Calculated properties

Formula	Space group	Case	experiment	Method	Result
Ta2NiS5	Cmcm	-	a = 3.415, b = 12.146, c = 15.097 Å (orthorhombic, earlier experimental structure determination, on the paper's own axes)	vdW-DF-cx	lattice constant a 3.367 Å; lattice constant b 12.205 Å; lattice constant c 14.995 Å
cubic cesium hexabromostannate	-	at the r2SCAN+rVV10 geometry	-	LC-ωPBE	computed least direct gap 7.32 eV